Computed values

WZ gallium arsenide, under biaxial strain of +2% in the (101̄0) plane by GFN1-xTB (tight binding) => mean atomic volume 24.7 Å3/atom; vs expt.: unstrained GaAs (F-43m): volume = 22.59 Å³/atom (diffraction)
Si4GeC3 [P-43m] by r2SCAN (remark: doubtful) => density of states within about 0.2 eV of the Fermi energy 0.100 states/eV per atom
orthorhombic Bi2 Fe1 Ni1 [Cmmm, orthorhombic] by MACE-MPA-0 (machine-learned potential) => wavenumber of the lowest-lying optical phonon at the Brillouin zone centre (negative if imaginary) 27.37 1/cm
titanium dioxide(B) [C2/m, monoclinic], [010] axis strained uniaxially by -1% by PBE => strain energy E_s 0.926 meV/atom, σ (uniaxial, tension positive) -2.266 GPa
trigonal Ga1 Si1 Ta1 [P3₂12, trigonal] by PET-OMat-S (machine-learned potential) => elastic constant C44 66.26 GPa, Voigt-Reuss-Hill Poisson ratio ν_VRH 0.253, longitudinal wave velocity of the polycrystalline aggregate 5.189 km s⁻¹, transverse acoustic velocity v_T in polycrystalline form 2.984 km s⁻¹, Debye temperature from elastic constants 393.8 K
molybdenum disulfide, isolated sheet, uniaxial Δa/a_0 = +2%, with a the shortest lattice vector by GFN1-xTB (tight binding) => strain energy E_s 2.902 meV/atom, 2D uniaxial stress σ (positive in tension) 1.460 N/m
hexagonal ordered Ta₀.₂₅Nb₀.₇₅S₂ [P6̄m2, hexagonal] by optB88-vdW (remark: doubtful) => density of states within about 0.4 eV of the Fermi energy 0.680 states/eV per atom
orthorhombic ordered In₀.₅Al₀.₅As₀.₅Sb₀.₅ [Pmm2, orthorhombic] by PBEsol => mean atomic volume 28.3 Å3/atom
rhombohedral C2 Co1 Mn1 O6 [R3̄, rhombohedral] by LDA (remark: not the ground state) => highest spin magnetic moment among all atomic sites 4.279 μ_B
tetragonal Cr1 N2 Pb2 [I4/mmm, tetragonal] by PET-OMat-S (machine-learned potential) (remark: doubtful: it includes the strain energy of another functional's geometry) => formation energy per atom 0.53 eV per atom
PbSnSSe [Pmm2] by PBEsol (remark: doubtful) => mean atomic volume 26.0 Å3/atom
NiCu7 [Cmmm] by WC => density of states within about 0.2 eV of the Fermi energy 0.377 states/eV per atom
L11 NiCu, under biaxial strain of +1% in the (0001) plane by EAM (force field) => strain energy E_s 2.225 meV/atom, mean in-plane stress σ_∥ (positive = tensile) 3.033 GPa
trigonal ordered Mg₀.₂₅Cd₀.₅Hg₀.₂₅S [P3m1, trigonal] by r2SCAN => electron effective mass 0.15 m0
trigonal ordered InP₀.₅Sb₀.₅ [P3m1, trigonal] by MACE-MPA-0 (machine-learned potential) => wavenumber of the lowest-lying optical phonon at the Brillouin zone centre (negative if imaginary) 45.98 1/cm
tetragonal ordered W₀.₇₅Mo₀.₂₅O₃ [P4/mmm, tetragonal], under biaxial strain of +2.4% in the (110) plane by SevenNet-0 (machine-learned potential) => mean atomic volume 14.8 Å3/atom
MnP-type NiSi [Pnma] by LDA => mean atomic volume 11.5 Å3/atom; vs expt.: volume = 12.09 Å³/atom (diffraction)
orthorhombic Br1 N1 Nb1 [Pmn2₁, orthorhombic] by SevenNet-0 (machine-learned potential) => formation energy per atom -0.88 eV per atom
Co3RhAl4 [Im-3m] by RPBE => density of states within about 0.2 eV of the Fermi energy 0.397 states/eV per atom
S1 Se1 Zr1, isolated sheet, biaxial strain ε_∥ = +1% by SevenNet-l3i5+D3(BJ) (machine-learned potential) => wavenumber of the lowest-lying optical phonon at the Brillouin zone centre (negative if imaginary) 119.8 1/cm
monoclinic Ag1 Ge1 Li1 S3 [P2₁, monoclinic] by r2SCAN => calculated density 3.697 g/cc, average nearest-neighbour interatomic distance 2.282 Å, unit-cell edge length a 6.769 Å, b 6.288 Å, c lattice constant 6.864 Å, β angle of the conventional unit cell 119.3 deg
SD-Li₂PNO₂ by revPBE+D3(BJ) => calculated band gap 6.04 eV
tetragonal ordered PbSr₀.₅Ca₀.₅Ti₂O₆ [I4/mmm, tetragonal] by PBE+U (remark: doubtful) => hole conductivity effective mass (directional harmonic mean) 1.364 m0
SrHf3O6 [P4/mmm] by PBE (remark: doubtful: it includes the strain energy of another functional's geometry) => formation energy per atom -2.75 eV per atom